Computed values

MACE-MPA-0 (machine-learned potential) predicts that Ba2AgAs (space group Fm-3m) has a bulk modulus K of 26 GPa.
EV93 predicts that K4H2O2BrCl (space group Pm) has an electron effective mass of 0.48 m_e.
DFT (PBEsol) predicts that Mg4Cd2Te3S3 (space group P1) (remark: without LO-TO splitting) has a top zone-centre optical mode of 344 1/cm.
PET-OMat-S (machine-learned potential) predicts that PrNiO3 (space group R-3c) has an average volume per atom of 11.5 Å³ per atom. As measured, PrNiO3 (Pnma) has a volume of 11.09 Å³/atom (diffraction).
PET-OMat-S (machine-learned potential) gives Li2Na2SeTe (space group P4mm) an average volume per atom of 24.4 Å³ per atom.
DFT (PBEsol) predicts that Be2Mg2Se3Te (space group R3m) (ε = +2% along [1-100], all other strain components zero) (remark: doubtful) has a one-third of the trace of the high-frequency dielectric tensor of 5.899 and a mean long-wavelength refractive index of 2.429.
PET-OMAD-S (machine-learned potential) gives Y2SSe2 (space group Immm) a lowest Γ-point phonon frequency excluding acoustic modes (imaginary reported as negative) of 90.52 1/cm.
GW (G₀W₀@PBEsol) predicts that Ag2InAlS2Se2 (space group P1) has a calculated direct band gap of 1.695 eV.
rVV10 gives ZrSSe (space group P-3m1) a ΔEf of -1.51 eV per atom.
r2SCAN meta-GGA gives Al4P3Sb (space group R3m) a lowest Γ-point phonon frequency excluding acoustic modes (imaginary reported as negative) of 59.34 1/cm, a κl,avg (300 K) of 34.93 W m⁻¹ K⁻¹, a phonon thermal conductivity κph in the plane normal to c at 300 K of 45.24 W m⁻¹ K⁻¹ and an isotropic average of the lattice thermal conductivity tensor at 300 K in the absence of isotopic disorder of 35.32 W m⁻¹ K⁻¹.
DFT (PBEsol) predicts that Ni5Pb (space group Cmmm) has a net magnetization of 0.08 μB/atom.
N12-SX predicts that MgLa2 (space group Cmcm) (+1% biaxial strain in the (001) plane) has a calculated E_gap of 0.00 eV.
r2SCAN meta-GGA gives Cd2Si2Bi3Sb (space group C2) a modulus of rigidity (Hill average) of 19.53 GPa, a VRH-averaged elastic modulus E of 50.82 GPa, a ν_VRH of 0.301, a speed of sound (longitudinal, polycrystalline) of 3.244 km/s, a polycrystalline transverse sound velocity of 1.729 km/s and a θD^el of 179.8 K.
GAM predicts that Co2Al2GaSi (space group Imma) has an average volume per atom of 13.0 Å³ per atom.
MACE-MPA-0 (machine-learned potential) predicts that Pb3Cd2SeTe4 (space group R-3m) has a bulk modulus K of 42 GPa.
DFT (PBEsol) predicts that Ba2TlAlO5 (space group Imma) has a lowest Γ-point phonon frequency excluding acoustic modes (imaginary reported as negative) of -182.7 1/cm.